Computed values

Compound; Space group; Case; Functional; Remark; Formation energy [eV per atom]; experiment
RuCo2Si3; P4/mmm; -; PET-OMat-S (machine-learned potential); -; -0.46; -
AlB2N3; Cmc21; -; PBE+D3(BJ); doubtful: it includes the strain energy of another functional's geometry; -1.12; -
Nb4AsP3; C2; -; PBE; doubtful: it includes the strain energy of another functional's geometry; -0.93; -
ordered Hf0.25Zr0.75S2; -; 2D sheet; AM05; -; -1.51; -
NbW; R-3m; -; SevenNet-0 (machine-learned potential); doubtful: it relaxed to a cell whose proportions differ from the given one's by over 8%; -0.04; -
HfNb; R-3m; -; PET-OMat-S (machine-learned potential); -; 0.21; -
Zn2AsI; R3m; -; PET-OMat-S (machine-learned potential); doubtful: it relaxed to a cell whose proportions differ from the given one's by over 8%; -0.33; -
LuYAl2O6; R32; -; r2SCAN; doubtful: it includes the strain energy of another functional's geometry; -3.64; -
SrTi2ZrO6; P4/mmm; -; r2SCAN; -; -3.09; -
CaLaAuSi3; Amm2; -; PBEsol; doubtful: it includes the strain energy of another functional's geometry; -0.70; -
SiSe2; P21/c; -; PBE+D3(BJ); -; -0.40; SiSe2 (Ibam): formation enthalpy -180 kJ/mol (298 K, thermochemical tables)
Ga4O; P-43m; -; rev-vdW-DF2; -; -0.34; -
LiAgGeS3; P21; -; PBE+D3(BJ); -; -0.65; -
SrPbDySbO6; F-43m; -; SevenNet-0 (machine-learned potential); -; -2.28; -
CdFeO2; P4/mmm; -; LDA; doubtful: it includes the strain energy of another functional's geometry; -1.06; -
BaSrHfSnO6; F-43m; -; PBEsol; -; -2.89; -
KCuIn; F-43m; -; SevenNet-0 (machine-learned potential); -; 0.27; -
silicon(IV) oxide; I-4; -; MACE-MPA-0 (machine-learned potential); doubtful; -2.98; SiO2 (low quartz (α-quartz), P3121): formation enthalpy -910.9 kJ/mol, or -3.147 eV/atom (298 K)
LiRhIn2; Fm-3m; -; PBEsol; -; -0.44; -
In2NCl; P3m1; -; r2SCAN; doubtful: it includes the strain energy of another functional's geometry; -0.21; -
Zr3Si5C8; P-4; -; PBE; doubtful: it includes the strain energy of another functional's geometry; -0.03; -
SnGeSi2O8; Cmm2; -; SevenNet-0+D3(BJ) (machine-learned potential); -; -2.19; -
cubic GeTiO3; -; -; r2SCAN+rVV10; -; -2.17; -
TaTiW2; Pmmm; -; PBEsol; -; -0.02; -
La2YNbO7; Ama2; -; LDA; -; -3.74; -
PtHgPb4; I422; -; PET-OMat-S (machine-learned potential); -; -0.04; -
GaAlAsSb; Pmm2; -; LDA; doubtful: it includes the strain energy of another functional's geometry; -0.23; -
B32 LiCd; -; -; PBE; -; -0.26; -
TaNbN2; Pmm2; -; LAK; doubtful: it includes the strain energy of another functional's geometry; -1.26; -
ordered Si0.5Sn0.5; Fm-3m; -; PBEsol; -; 0.27; -
Sr2NbSnO6; P4/mmm; -; LDA; -; -3.01; -
ordered Ge0.1Si0.9; I-4m2; -; SevenNet-l3i5 (machine-learned potential); -; 0.01; -